First-principles data

formula; space group; case; experiment; method; calculated E_g [eV]
LiYCu4; F-43m, cubic; -; -; LDA; 0.0
Cd2GeSiP4; I-4, tetragonal; at the lattice parameters of Cd2GeSiAs4; -; HSE03+SOC; 1.2
InSn; P4/mmm, tetragonal; +1% uniaxial strain parallel to [100]; unstrained InSn (phase not stated): band gap = 0 eV (a metal, no gap); HSE06; 0.0
CaAl2Se4; I422, tetragonal; -; -; HSE06; 3.7
AgIn2; Fm-3m; on the lattice of CuIn2; unstrained AgIn2 (C16, I4/mcm): band gap = 0 eV (a metal, no gap); HSE12s; 0.0
Pt5Au; P-62m, hexagonal; at the lattice parameters of Pt5Cu; -; PBEsol; 0.0
zinc metagermanate (ZnGeO3); Amm2, orthorhombic; -; -; r²SCANh; 3.0
LaSe2; Immm; +2.25% biaxial strain in the (010) plane; LaSe2 (P21/c): band gap = 1.06 eV (film, optical transmission); HSE06; 1.8
IrPtAl2; Cmme, orthorhombic; at the lattice parameters of IrCuAl2; -; HSE12+SOC; 0.0
Ag2CdGeSe4; I-42m, tetragonal; at the lattice parameters of Ag2CdSnSe4; -; r2SCAN; 0.2
h-BN; P63/mmc; +1.2% biaxial strain in the (0001) plane; unstrained BN (hexagonal (hBN), P63/mmc): optical gap = 5.9 eV (electron energy loss spectroscopy); MN15; 7.0
CsK2OCl; P4/mbm, tetragonal; at the lattice parameters of RbK2OCl; -; DSH; 3.9